DFT results

Q: What does r²SCAN give for Ta2Mo3IrAl2 [P4mm]?
A: The volume is 15.8 Å^3/atom.

Task: estimate the r²SCAN result for RuCuAl₄ [R3̄m].
Answer: volume 16.3 Å^3/atom

Task: estimate the vdW-DF2 result for Sr₂PdAl₂Ga [P6̄m2].
Answer: volume 27.8 Å^3/atom

When Zr3In (Pm-3m) is measured, the volume is 22.18 Å³/atom (diffraction).
Q: What does r2SCAN-L give for Zr₃In [Pm3̄n]?
A: The volume is 22.5 Å^3/atom.

In the lab, unstrained MgGeO3 (R-3) shows a volume of 9.67 Å³/atom (diffraction).
Task: estimate the GGA-PBEsol result for ilmenite-type MgGeO3 [R-3] (+1.5% biaxial strain in the (10-10) plane).
Answer: volume 10.0 Å^3/atom

Task: estimate the rMS-RPBEl result for TaAl5 [P4/mmm].
Answer: volume 16.5 Å^3/atom

Task: estimate the rVV10 result for HfSnS₄ [C2/m].
Answer: volume 23.4 Å^3/atom

Q: What does DFT-LDA give for Cs2PdH6 [Fm-3m]?
A: The volume is 18.3 Å^3/atom.